| compound | space group | case | theory | remark | result | experiment |
|---|---|---|---|---|---|---|
| HfFeIrTl | F-43m | - | hybrid DFT (HSE06) | - | VRH shear modulus G 101.8 GPa; E_VRH 259.9 GPa; elastic stiffness coefficient c11 289.8 GPa; elastic stiffness coefficient c12 145.6 GPa; elastic stiffness coefficient c44 128.3 GPa; Poisson's ratio (Hill) 0.276 | - |
| ScGaAlN3 | Imm2 | - | DFT (r2SCAN) | - | E_f -1.2 eV atom⁻¹ | - |
| La3YSe6 | P3m1 | - | hybrid DFT (HSE06) | without LO-TO splitting | maximum zone-center phonon frequency (no LO-TO splitting) 198 cm⁻¹ | - |
| TiNi4 | I4/m | - | DFT-LDA | - | density of states N(E) averaged over approximately EF ± 0.2 eV 1.279 states/eV per atom | - |
| LiNb3O8 | C2/c | - | DFT (PBEsol) | without LO-TO splitting | maximum zone-center phonon frequency (no LO-TO splitting) 877 cm⁻¹ | - |
| NiAu2In | P4/mmm | - | HSEsol | - | density of states N(E) averaged over approximately EF ± 0.2 eV 0.415 states/eV per atom; mean Fermi velocity ⟨vF⟩ 7.320 10⁵ m/s | - |
| EuAuGe | P-6m2 | - | DFT (PBEsol) | - | V/N 22 A^3/atom | EuAuGe (Imm2): volume = 22.27 Å³/atom (diffraction) |
| ZnTlAlSe2STe | P1 | - | DFT (PBEsol) | - | hole conductivity effective mass (directional harmonic mean) 0.204 m_0; VRH shear modulus G 18.49 GPa; E_VRH 47.44 GPa; highest Γ-point phonon frequency of the simulation cell 404.2 cm⁻¹; ΔE_mix vs. P1 ZnTlAlSe3Te and P1 ZnTlAlS3Te -1.485 meV per atom; Poisson's ratio (Hill) 0.283 | - |
| AuAgBi4 | P4/mmm | - | LDA (VWN) | - | density of states N(E) averaged over approximately EF ± 0.2 eV 0.316 states/eV per atom | - |
| InAl2As3 | Imm2 | at 4 GPa | DFT (PBEsol) | - | V/N 23 A^3/atom | - |
| B2NP | P-4m2 | - | LDA (VWN) | - | theoretical band-gap energy 0.5 eV | - |
| Zr2SnS6 | P-3m1 | - | LAK | doubtful: it includes the strain energy of another functional's geometry | E_f -1.4 eV atom⁻¹ | - |